DFT (PBE) gives ordered Zr0.5Ti0.5N (P-3m1) a formation energy of -1.41 eV/atom.
PBE+D3(BJ) predicts that InS (R3m) has a density of 4.658 g/cm³, a mean distance to the nearest neighbour of 2.533 Å, a lattice constant a of 3.879 Å, a lattice constant c of 24.11 Å and a mean distance from the S site to its 3 nearest neighbours of 2.533 Å. Experimentally, InS (Pnnm) has a density of 5.18 g/cm³.
MACE-MPA-0 (machine-learned potential) predicts that CuGaO2 (R3m) (remark: without LO-TO splitting) has a highest zone-center phonon frequency of 529 cm-1. In the lab, CuGaO2 (rhombohedral delafossite, R-3m) shows a highest zone-centre phonon of 729 cm⁻¹ (Raman spectroscopy).
PBE+U predicts that MgHgV3O8 (P6_3mc) has a largest spin moment on one atom of 1.040 μB.
PET-OMat-S+D3(BJ) (machine-learned potential) predicts that K2Na3Ag3Se4 (Cm) ((001) in-plane biaxial strain of -2%) has a volume of 26.0 Å³/atom.
PET-OMat-S (machine-learned potential) gives Al3Ga2N3As2 (Cm) a bulk modulus of 83 GPa.
DFT (PBEsol) gives L12 Ni3Mn (Pm-3m) a lowest optical phonon at the zone centre (negative if imaginary) of 220.9 cm⁻¹.
MACE-MPA-0 (machine-learned potential) predicts that tetragonal SrRuO3 (I4/mcm) has a volume of 12.5 Å³/atom. In experiments on SrRuO3 (Pnma), the volume is 12.08 Å³/atom (diffraction).